DFT results

## R8 Ge in R-3
r²SCAN results
DOS within ~0.2 eV of E$_{F}$: 0.096 states/eV per atom

## Pd-Cu compound Pd$_{3}$Cu in Cmmm
PBE results
DOS within ~0.2 eV of E$_{F}$: 1.158 states/eV per atom
avg. Fermi velocity v$_{F}$: 3.183 10⁵ m/s

## molybdenum monophosphide (MoP) in P6$_{3}$/mmc
PBEsol results
DOS within ~0.2 eV of E$_{F}$: 0.975 states/eV per atom
energy per atom referenced to the WC-type structure: 675.7 meV per atom

## P-AlCTi$_{3}$
WC results
DOS within ~0.2 eV of E$_{F}$: 0.588 states/eV per atom

## Ba$_{2}$NbRuO$_{6}$ (barium niobium ruthenium oxide) in Fm$\bar{3}$m
PBEsol results
DOS within ~0.2 eV of E$_{F}$: 0.396 states/eV per atom
spin polarization near the Fermi level: -56.16 %
highest spin magnetic moment among all atomic sites: 0.599 Bohr magnetons

## CGeSi$_{6}$ in R3, -2% biaxial strain in the (0001) plane
LAK results
DOS within ~0.2 eV of E$_{F}$: 0.114 states/eV per atom

## HfZr$_{3}$WC$_{5}$ (hafnium zirconium tungsten carbide) in R3m, +1.5% uniaxial strain along [11-20]
vdW-DF-cx results
DOS within ~0.2 eV of E$_{F}$: 0.232 states/eV per atom

## GeNi$_{4}$Si$_{3}$ in Pm, +1.5% shear strain between [100] and [001]
PBE results
DOS within ~0.2 eV of E$_{F}$: 0.300 states/eV per atom
E$_{strain}$: 1.110 meV per atom
σ$_{shear}$: 1.867 GPa

## AsFeSY in P4/nmm
PBE results
DOS within ~0.2 eV of E$_{F}$: 0.570 states/eV per atom
spin polarization near the Fermi level: -52.30 %
highest spin magnetic moment among all atomic sites: 1.871 Bohr magnetons

## GaSb in Pm-3m, on the lattice of InSb
r²SCAN results
DOS within ~0.2 eV of E$_{F}$: 0.569 states/eV per atom

## HfTi$_{4}$N$_{5}$ (hafnium titanium nitride) in Immm, at 2 GPa
optB88-vdW results
DOS within ~0.2 eV of E$_{F}$: 0.423 states/eV per atom

## Zr-Co-Hg compound Zr$_{4}$CoHg in I422
PBEsol results
DOS within ~0.2 eV of E$_{F}$: 1.235 states/eV per atom

## W-Mo compound W$_{3}$Mo in R$\bar{3}$m
r²SCAN results
DOS within ~0.2 eV of E$_{F}$: 0.432 states/eV per atom
avg. Fermi velocity v$_{F}$: 8.112 10⁵ m/s

## γ-CuTi
PBEsol results
DOS within ~0.2 eV of E$_{F}$: 0.595 states/eV per atom
avg. Fermi velocity v$_{F}$: 3.790 10⁵ m/s
m.p.: 1173 K
lab value: melting point = 1258 K

## tetragonal N$_{3}$Nb$_{4}$, +3% biaxial strain in the (001) plane
PBEsol results
DOS within ~0.2 eV of E$_{F}$: 0.429 states/eV per atom
E$_{strain}$: 41.90 meV per atom
average in-plane stress (σ$_{xx}$ + σ$_{yy}$)/2 (tensile > 0): 17.90 GPa

## ThCr2Si2-type BaPd2As2 in I4/mmm
PBE results
DOS within ~0.2 eV of E$_{F}$: 0.463 states/eV per atom

## ZrTa$_{2}$Si$_{6}$ (zirconium tantalum silicide) in C222, -2.4% biaxial strain in the (010) plane
LAK results
DOS within ~0.2 eV of E$_{F}$: 0.192 states/eV per atom

## β-titanium, at 3 GPa
PBE results
DOS within ~0.2 eV of E$_{F}$: 2.212 states/eV per atom
avg. Fermi velocity v$_{F}$: 3.053 10⁵ m/s

## Ta$_{2}$NbSi$_{6}$ (tantalum niobium silicide) in C222
revPBE results
DOS within ~0.2 eV of E$_{F}$: 0.371 states/eV per atom

## CsLi$_{2}$CuS$_{2}$ (cesium lithium copper sulfide) in P$\bar{6}$m2
PBE results
DOS within ~0.2 eV of E$_{F}$: 0.179 states/eV per atom

## ScTaS$_{2}$ (scandium tantalum sulfide) in P$\bar{3}$m1, +1.5% biaxial strain in the (11-20) plane
PBE results
remark: doubtful
DOS within ~0.2 eV of E$_{F}$: 0.284 states/eV per atom
avg. Fermi velocity v$_{F}$: 3.018 10⁵ m/s

## magnesium silicon arsenide (MgSiAs$_{2}$) in R$\bar{3}$m, +3% biaxial strain in the (0001) plane
PBE results
DOS within ~0.2 eV of E$_{F}$: 0.533 states/eV per atom
avg. Fermi velocity v$_{F}$: 5.500 10⁵ m/s
average in-plane stress (σ$_{xx}$ + σ$_{yy}$)/2 (tensile > 0): 3.612 GPa

## Pt5ZnAs in P4/mmm
LDA results
DOS within ~0.2 eV of E$_{F}$: 0.466 states/eV per atom

## CaCu5-type Cu$_{5}$La in P6/mmm
rSCAN results
DOS within ~0.2 eV of E$_{F}$: 0.644 states/eV per atom